DFT results

* HfZrTiS₆ (Cm, no. 8), +1.2% [010] uniaxial strain: rVV10 calculated smallest direct gap 0.430 eV
* TiSi₂C₃ (P3m1, no. 156), same cell size and shape as TaSi₂C₃: GW (G0W0@HSE06) calculated smallest direct gap 2.008 eV
* ScAlN2 (Pmn21): HSEsol calculated smallest direct gap 3.730 eV
* CaMgBiI (R3̄m, no. 166): GW (G0W0@HSE06) calculated smallest direct gap 2.676 eV
* monoclinic CoAs₂, +1% strain along the [010] axis, no transverse cell relaxation: DFT (r2SCAN) calculated smallest direct gap 0.303 eV [experiment: unstrained CoAs2 (P21/c): band gap = 0.35 eV (thermal gap, approximate)]
* Hf2GeTiO8 (Cmm2): r2SCAN+D3(BJ)-ATM calculated smallest direct gap 2.628 eV
* wurtzite CdTe, (112̄0) in-plane biaxial strain of +0.75%: hybrid DFT (HSE06) calculated smallest direct gap 1.483 eV [experiment: CdTe (P63mc): band gap = 1.47 eV (film, UV-Vis absorption)]
* KBe2BO3F2 (R32): PBEsol+D3(BJ) calculated smallest direct gap 6.284 eV [experiment: optical gap = 8.45 eV (UV absorption edge)]